First-principles data

Ir-Cu-Al compound Ir2CuAl [#123]; PBEsol; DOS within ~0.2 eV of E_F: 0.935 states/eV per atom; Fermi velocity averaged over the Fermi surface: 3.084 10⁵ m/s; G_VRH: 107.2 GPa; E_VRH: 282.6 GPa; C11: 440.3 GPa; C12: 122.2 GPa
Pt-Al compound PtAl4 [#139]; r2SCAN; DOS within ~0.2 eV of E_F: 0.361 states/eV per atom; G_VRH: 56.73 GPa; E_VRH: 146.8 GPa; C11: 178.6 GPa; C12: 102.9 GPa; C13: 70.70 GPa
Sc-Cu compound ScCu2 [#139]; PBEsol; bulk modulus B_0: 115 GPa
Pt [#225], -3% biaxial strain in the (001) plane; PBEsol; resistivity–mean free path product in the basal plane: 3.472 10⁻¹⁶ Ω m²; (ρλ)_c: 3.580 10⁻¹⁶ Ω m²; E(ε) − E(0): 24.39 meV atom⁻¹; average in-plane stress (σ_xx + σ_yy)/2 (tensile > 0): -10.09 GPa
Nb [Im-3m], at 8 GPa; PBEsol; bulk modulus B_0: 211 GPa [experiment: Nb (Im-3m) at ambient pressure: bulk modulus = 163.78 GPa (298 K)]
silver cobalt germanide AgCo2Ge [#225], on the lattice of LiCo2Ge; SCAN; net spin moment: 0.41 Bohr magnetons per atom
hcp Sr [P63/mmc]; PBEsol (remark: without LO-TO splitting); highest optical phonon frequency at Γ: 95 cm⁻¹
face-centered cubic Pd, at 20 GPa; PET-MAD-S 1.6 (machine-learned potential); volume per atom: 13.7 Å^3/atom [experiment: Pd (Fm-3m) at ambient pressure: volume = 14.75 Å³/atom (diffraction)]
SiC [#44]; GFN1-xTB (tight binding); volume per atom: 12.1 Å^3/atom [experiment: SiC (27-layer polytype, R3m): volume = 10.34 Å³/atom (diffraction)]
NaNCO [#160]; SevenNet-0 (machine-learned potential); volume per atom: 14.7 Å^3/atom [experiment: volume = 13.93 Å³/atom (diffraction)]
CaGaSiH [#156]; TPSS; calculated energy band gap: 0.36 eV
InAl2P2Sb [#119]; mBJ; direction-averaged hole mass m_h (harmonic mean): 0.295 mₑ